Calculated properties

We ran PBEsol on PdMgLa [P$\bar{6}$2m] and found that its phonon-limited resistivity at 300 K is 58.3 μΩ cm. When GaBiO$_{3}$ [R3c] is calculated with an optimally tuned hybrid (PBE-based, with a spin-orbit correction), the calculated excess of the least direct gap over the band gap, by the optimally tuned hybrid is 0.15 eV. We ran r2SCAN on L12 AgPt$_{3}$ [Pm$\bar{3}$m] and found that its volume is 15.6 Å³/atom. When it is measured, the volume is 14.83 Å³/atom (diffraction). When Ba3LaP3 [R3c] is calculated with r2SCAN+rVV10, the volume is 31.2 Å³/atom. We ran DD-r2SCANH with spin-orbit coupling on Ga$_{2}$Be$_{2}$O$_{5}$ [C222$_{1}$] and found that its calculated band gap is 6.99 eV. When PtNiSr$_{4}$ [R$\bar{3}$m] (wavelength: 633, thickness: 10) is calculated with PBEsol, the mean absorption of a small sphere in water from 400 to 700 nm is 32.8 μm² per μm³, the mean absorption of a small sphere in water from 700 to 1350 nm is 8.1 μm² per μm³ and the mean ε2 of the transitions between bands from 800 to 2500 nm is 23.7. When Be$_{7}$SiN$_{6}$ [R$\bar{3}$m] (ISPIN = 1) is calculated with r2SCAN, the volume is 7.3 Å³/atom. We ran r2SCAN+rVV10 on SbAsI3Br3 [R3] and found that its net moment is 0.00 μB/atom. We ran r2SCAN+rVV10 on Mn$_{2}$BaSb$_{2}$ [P$\bar{3}$m1] and found that its volume is 29.8 Å³/atom. When TiO$_{2}$-II [Pbcn] (temperature: 300) is calculated with r2SCAN, the share of the heat-carrying phonons' scattering that is by four-phonon collisions at 300 K by the Boltzmann equation in r2SCAN is 7 % and the free path beyond which half of the heat is carried at 300 K by the Boltzmann equation in r2SCAN is 21.5 nm. We ran r2SCAN+rVV10 on Ga$_{2}$Mg$_{2}$Se$_{2}$S$_{3}$ [P$\bar{3}$m1] and found that its ratio of the heavier carrier's mean mass to the lighter one's is 11.21. When Ga$_{3}$MgN$_{3}$ [P3m1] is calculated with HSE06, the energy above competing phases is 27 meV/atom. We ran evGW0 on Na$_{3}$Br$_{3}$Cl$_{2}$O$_{4}$ [C2/m] and found that its calculated band gap is 4.63 eV. We ran HSE06 on Ba$_{3}$RbAs$_{2}$H [Imm2] and found that its calculated band gap is 1.13 eV. We ran r2SCAN on Al$_{2}$DyLa$_{5}$ [Pmmn] and found that its volume is 30.2 Å³/atom. We ran r2SCAN+rVV10 on Sr3OI3Br [P-1] and found that its net moment is 0.00 μB/atom.